Calculated properties

## BaSr2CaTe4 (space group Cmmm, no. 65)
r²SCAN results
static k value: 11.1

## NbMo3 (space group P4/mmm, no. 123)
DFT-LDA results
C13: 159.3 GPa
C33: 477.5 GPa
C44: 92.64 GPa
ν (Hill average): 0.311
isotropic aggregate V_P: 6.401 km/s
transverse elastic wave velocity in the polycrystal: 3.353 km/s

## wurtzite InN (space group P63mc)
HSE results
V/N: 15.5 A^3/atom
lab value: volume 15.39 Å³/atom (diffraction)

## KLaHf2O6 (space group C2/m, no. 12)
r²SCAN results
average ε_∞: 3.129
n_avg (long-wavelength limit, mean over directions): 1.769

## RuPt2Cd (space group P4/mmm, no. 123)
HSE results
remark: doubtful: it includes the strain energy of another functional's geometry
formation energy: -0.14 eV per atom

## barium carbonate (BaCO3) (space group Ama2, no. 40)
GGA-PBEsol results
frequency of the lowest Γ-point optical mode (negative values denote imaginary frequencies): 35.04 1/cm

## CsRb3Pt2H4 (space group Amm2, no. 38)
r2SCAN+SOC results
V/N: 24.1 A^3/atom

## NbVW (space group Imma, no. 74)
r²SCAN results
λ: 0.263
mean free path of electrons at 300 K: 11.73 nm

## rubidium bisulfide (RbHS) (space group P2_1/m, no. 11), +1.5% isotropic strain within the (010) plane
GGA-PBEsol results
E_strained − E_unstrained: 0.674 meV per atom
half-trace of the in-plane stress tensor (compression negative): 0.280 GPa

## Al3As2Sb (space group P3m1, no. 156), -1% isotropic strain within the (0001) plane
r²SCAN results
frequency of the lowest Γ-point optical mode (negative values denote imaginary frequencies): 56.68 1/cm
direction-averaged lattice contribution to the thermal conductivity at 300 K: 47.68 W m-1 K-1
phonon thermal conductivity perpendicular to the c-axis at 300 K: 54.04 W m-1 K-1
lattice contribution to the c-axis thermal conductivity at 300 K: 34.95 W m-1 K-1
mean phonon thermal conductivity κ_ph at 300 K, excluding phonon-isotope scattering: 48.48 W m-1 K-1

## Cd3Hg2S5 (space group I-4m2, no. 119)
GGA-PBEsol results
V/N: 25.0 A^3/atom

## CsRbMg3SiAs4 (space group P2, no. 3), +3% shear deformation between [010] and [100]
r²SCAN results
mean nearest-neighbour (NN) spacing: 2.748 angstrom
shortest center-to-vertex distance in the Mg coordination polyhedron: 2.602 angstrom
maximum distance from Mg to its first-shell neighbors: 3.062 angstrom

## K2LuInO4 (space group P2/m, no. 10)
SevenNet-0 (machine-learned potential) results
formation energy: -2.22 eV per atom

## Cd4Zn2Se2Te3S (space group P1, no. 1), +2% (100) biaxial strain, out-of-plane dimension fixed
Stillinger-Weber (force field) results
remark: without LO-TO splitting
highest Γ-point phonon frequency: 382 1/cm

## CaNb2Ir2 (space group I4/mmm, no. 139)
HSE results
remark: without LO-TO splitting
highest Γ-point phonon frequency: 259 1/cm

## Sc2SnO5 (space group Cmc2_1, no. 36)
rigid-ion Morse (force field) results
compression modulus: 153 GPa